Calculated properties

[DFT (r2SCAN)] TiNb3B4 [Pmm2]: density of states within about 0.2 eV of the Fermi energy = 0.264 states/eV per atom
[DFT (PBEsol)] YAu2AgGa2 [P-3m1] (remark: without LO-TO splitting): highest-frequency Γ mode without LO–TO splitting = 188 cm⁻¹
[DFT (PBEsol)] Al4SbAs3 [Pm-3m]: volume per atom = 19 Å^3/atom
[PBEsol+D3] Mg4SeTe3 [R3m], -0.8% isotropic strain within the (0001) plane: volume per atom = 31 Å^3/atom
[PET-MAD-S 1.6 (machine-learned potential)] InAl2N3 [Imm2]: volume per atom = 12 Å^3/atom
[hybrid DFT (HSE06)] Hg4SeTe3 [P3m1]: theoretical band gap Eg = 0.0 eV
[rVV10] thallium fluoride (TlF) [P4/nmm]: volume per atom = 22 Å^3/atom [experimental value: volume 21.91 Å³/atom (diffraction)]
[MACE-MPA-0 (machine-learned potential)] Sc2Ni8AlIn [Immm]: E_form = -0.4 eV/atom